Calculated properties

According to DFT (PBE), VReS₂Se₂ (space group P3m1) has a D(E) averaged from about 0.2 eV below to about 0.2 eV above EF of 0.806 states/eV per atom.

According to DFT (r2SCAN), ZnNi (space group R3̄m) (initialized in the CuPt-type phase) has a D(E) averaged from about 0.2 eV below to about 0.2 eV above EF of 0.733 states/eV per atom and a Fermi velocity averaged over the Fermi surface of 4.381 10⁵ m/s.

According to r2SCAN+SOC, Cu₂SrO₃ (space group Cmmm) (at a pressure of 4.5 GPa) has a D(E) averaged from about 0.2 eV below to about 0.2 eV above EF of 0.301 states/eV per atom.

At the DFT (r2SCAN) level, Ni₄ZrHfCo₄ (space group Cmmm) (lattice fixed to that of Co₄HfZrSi₄) shows a D(E) averaged from about 0.2 eV below to about 0.2 eV above EF of 0.696 states/eV per atom, a spin polarisation of the electronic states near the Fermi level of -39.74 % and a largest on-site spin moment of 1.679 μ_B.

According to DFT (PBE), a sheet of TiWS2Se2 has a D(E) averaged from about 0.2 eV below to about 0.2 eV above EF of 0.544 states/eV per atom.

At the PW91 level, CsCl-type RuAl shows a D(E) averaged from about 0.2 eV below to about 0.2 eV above EF of 0.821 states/eV per atom and a Fermi velocity averaged over the Fermi surface of 5.395 10⁵ m/s.

At the rSCAN level, LiC6 (space group P6/mmm) shows a D(E) averaged from about 0.2 eV below to about 0.2 eV above EF of 0.151 states/eV per atom.

According to vdW-DF2, PtPd3SiGe3 (space group Pm) has a D(E) averaged from about 0.2 eV below to about 0.2 eV above EF of 0.375 states/eV per atom.

According to DFT (PBEsol), SnInNb₆ (space group Pm3̄) has a D(E) averaged from about 0.2 eV below to about 0.2 eV above EF of 1.473 states/eV per atom.

According to DFT (r2SCAN), MoW₆Ta (space group P2/m) ((001) in-plane biaxial strain of -2%) has a D(E) averaged from about 0.2 eV below to about 0.2 eV above EF of 0.376 states/eV per atom.

At the DFT (PBEsol) level, Cu₃Pd₃CoMn (space group Pmm2) shows a D(E) averaged from about 0.2 eV below to about 0.2 eV above EF of 1.117 states/eV per atom, a spin polarisation of the electronic states near the Fermi level of -70.23 % and a largest on-site spin moment of 3.892 μ_B.

According to revPBE, Na2CuSbO4 (space group P-6m2) has a D(E) averaged from about 0.2 eV below to about 0.2 eV above EF of 0.260 states/eV per atom.

According to DFT (PBEsol), TiN ((110) in-plane biaxial strain of -0.75%) has a D(E) averaged from about 0.2 eV below to about 0.2 eV above EF of 0.413 states/eV per atom and a Fermi velocity averaged over the Fermi surface of 7.173 10⁵ m/s.

According to MS2, MgLa (space group Pm3̄m) (lattice fixed to that of LaHg) has a D(E) averaged from about 0.2 eV below to about 0.2 eV above EF of 0.919 states/eV per atom and a Fermi velocity averaged over the Fermi surface of 3.994 10⁵ m/s.

According to vdW-DF, Pt₆FeMn (space group P4/mmm) has a D(E) averaged from about 0.2 eV below to about 0.2 eV above EF of 0.803 states/eV per atom, a spin polarisation of the electronic states near the Fermi level of 0.54 % and a largest on-site spin moment of 3.728 μ_B.

At the DFT (PBE) level, PdIr (space group P-3m1) shows a D(E) averaged from about 0.2 eV below to about 0.2 eV above EF of 1.566 states/eV per atom.

According to DFT (PBEsol), Nb3InN4 (space group Pm-3m) has a D(E) averaged from about 0.2 eV below to about 0.2 eV above EF of 0.550 states/eV per atom.

According to DFT (PBE), WZrSi₂ (space group Pmmm) has a D(E) averaged from about 0.2 eV below to about 0.2 eV above EF of 0.564 states/eV per atom and a Fermi velocity averaged over the Fermi surface of 5.353 10⁵ m/s.

At the DFT (PBE) level, MnFeCo3Pt3 (space group P4mm) (on the lattice of MnFeCo3Ni3) shows a D(E) averaged from about 0.2 eV below to about 0.2 eV above EF of 1.064 states/eV per atom, a spin polarisation of the electronic states near the Fermi level of 23.38 % and a largest on-site spin moment of 2.861 μ_B.

In experiments on NaCeO2 (I41/amd), the ordered moment is 0.57 μB (for Ce, 1.5 K, neutron powder diffraction). According to WC, NaCeO2 (space group I41/amd) has a D(E) averaged from about 0.2 eV below to about 0.2 eV above EF of 1.035 states/eV per atom, a spin polarisation of the electronic states near the Fermi level of 98.01 % and a largest on-site spin moment of 0.915 μ_B.

According to WC, AgIn₂Sr (space group P4/mmm) has a D(E) averaged from about 0.2 eV below to about 0.2 eV above EF of 0.360 states/eV per atom and a Fermi velocity averaged over the Fermi surface of 6.941 10⁵ m/s.

At the DFT (PBE) level, ordered In₀.₅Al₀.₅ (space group R3̄m) shows a D(E) averaged from about 0.2 eV below to about 0.2 eV above EF of 0.445 states/eV per atom and a Fermi velocity averaged over the Fermi surface of 13.52 10⁵ m/s.

According to vdW-DF-C09, Co2Mn (space group I4/mcm) has a D(E) averaged from about 0.2 eV below to about 0.2 eV above EF of 1.172 states/eV per atom, a spin polarisation of the electronic states near the Fermi level of 10.65 % and a largest on-site spin moment of 1.109 μ_B.

According to DFT (PBEsol), CrBaSb₂ (space group I4/mmm) has a D(E) averaged from about 0.2 eV below to about 0.2 eV above EF of 0.761 states/eV per atom and a largest on-site spin moment of 3.224 μ_B.

At the DFT (r2SCAN) level, HfTiCN (space group R3m) (lattice fixed to that of TiTaCN) shows a D(E) averaged from about 0.2 eV below to about 0.2 eV above EF of 0.273 states/eV per atom and a Fermi velocity averaged over the Fermi surface of 7.218 10⁵ m/s.

At the WC level, Ga₃In₂PSb₄ (space group R3m) (-3% biaxial strain in (101̄0), no Poisson relaxation) (remark: doubtful: the k-mesh, or the interpolation on it, may be too coarse) shows a D(E) averaged from about 0.2 eV below to about 0.2 eV above EF of 0.075 states/eV per atom.

At the PW91 level, ordered Na₀.₅Li₀.₅Au (space group P4/mmm) (at a pressure of 2 GPa) shows a D(E) averaged from about 0.2 eV below to about 0.2 eV above EF of 0.270 states/eV per atom.

Experimentally, HfN (Fm-3m) has a shear modulus of 174 GPa (rock salt), a Young's modulus of 530 GPa (fcc), a C11 of 679 GPa (295 K, neutron scattering) and a C12 of 119 GPa (295 K, neutron scattering). At the DFT (LDA) level, rock salt HfN shows a D(E) averaged from about 0.2 eV below to about 0.2 eV above EF of 0.293 states/eV per atom, a Fermi velocity averaged over the Fermi surface of 11.24 10⁵ m/s, a modulus of rigidity (Hill average) of 180.7 GPa, a VRH-averaged elastic modulus E of 454.0 GPa, a C11 of 697.0 GPa and a C12 of 117.1 GPa.

At the DFT (PBE) level, ScTaNb2Mn2 (space group Imm2) (at 5 GPa) shows a D(E) averaged from about 0.2 eV below to about 0.2 eV above EF of 0.705 states/eV per atom.

According to PBE+SOC, InBSF₄ (space group F4̄3m) (remark: doubtful) has a D(E) averaged from about 0.2 eV below to about 0.2 eV above EF of 0.070 states/eV per atom.

At the DFT (PBE) level, ZnNiZr₂Ge₂ (space group Immm) ((010) in-plane biaxial strain of -1.6%) shows a D(E) averaged from about 0.2 eV below to about 0.2 eV above EF of 0.431 states/eV per atom, an E_strain of 6.936 meV/atom and a direction-averaged in-plane stress σip (positive for tension) of -4.058 GPa.

At the revPBE level, Heusler SnRh₂Mn shows a D(E) averaged from about 0.2 eV below to about 0.2 eV above EF of 0.458 states/eV per atom, a Fermi velocity averaged over the Fermi surface of 4.377 10⁵ m/s, a spin polarisation of the electronic states near the Fermi level of 18.49 % and a largest on-site spin moment of 4.000 μ_B.